First-principles data

According to HSE06@PBE, trigonal Ga₂PAs (112̄0) in #156 (slab thickness = 7.9 Å) has an ionisation energy of 5.72 eV.
At the PBEsol+D3(BJ) level, trigonal Zn₃SSe₂ (112̄0) in #156 (slab thickness = 8.0 Å) shows an ionisation energy of 5.98 eV.
According to WC, monoclinic GaAlO₃ (100) (slab thickness = 11.8 Å) has an ionisation energy of 7.02 eV.
According to PBE+D3(BJ), a (110)-oriented surface of nantokite (CuCl) (slab thickness = 5.8 Å) (remark: doubtful: the cells may differ in a second way, such as a distortion that only some of them made, so their differences needn't come from the stated change) has an ionisation energy of 5.36 eV.
According to DFT-PBE, a (112̄0)-oriented surface of rhombohedral magnesium zinc oxide (MgZn₃O₄) in #160 (slab thickness = 8.1 Å) has an ionisation energy of 5.66 eV.
According to DFT-PBE, alpha-RbAlF₄ (100) in #127 (slab thickness = 10.4 Å) has an ionisation energy of 7.38 eV.
According to DFT-HSE06, rhombohedral Pb₄S₃Se (112̄0) in #166 (slab thickness = 10.7 Å) has an ionisation energy of 4.80 eV.
At the HSEsol level, a (010)-oriented surface of monoclinic indium aluminum gallium arsenide (In₄AlGaAs₆) in #8 (slab thickness = 18.9 Å) shows an ionisation energy of 5.23 eV.
At the DFT-PBE level, a (010)-oriented surface of monoclinic barium lanthanum niobium oxide (Ba₂LaNbO₆) in #12 (slab thickness = 9.2 Å) shows an ionisation energy of 5.02 eV.
At the DFT-PBEsol level, monoclinic Sn₂STe (010) in #8 (slab thickness = 8.5 Å) shows an ionisation energy of 4.55 eV.
At the DFT-PBE level, monoclinic Li₄Cl₃Br (010) in #12 (slab thickness = 5.5 Å) shows an ionisation energy of 6.22 eV.
According to WC, rutile SnO₂ (001) (slab thickness = 8.0 Å) has an ionisation energy of 6.38 eV. Measurements on SnO2 (rutile, P42/mnm) find an ionisation energy of 8.5 eV.
According to DFT-r2SCAN, a neutral tellurium monovacancy (VTe) (next to 3 Bi and 3 Ge) in a sheet of GeBiSbTe₄ (simulation box of 28 atoms) (remark: doubtful) has an ionisation energy of 5.24 eV.
According to HSE06+D3(BJ), a (112̄0)-oriented surface of trigonal cadmium zinc sulfide (CdZnS₂) in #156 (slab thickness = 7.9 Å) has an ionisation energy of 6.80 eV.
According to DFT-PBEsol, a (001)-oriented surface of orthorhombic magnesium zinc oxide (Mg₂ZnO₃) in #71 (slab thickness = 17.9 Å) has an ionisation energy of 4.37 eV.
According to DFT-PBEsol, the (110) surface of GeSiO4 in C2221 (5.0 Å film) has an ionisation energy of 8.46 eV.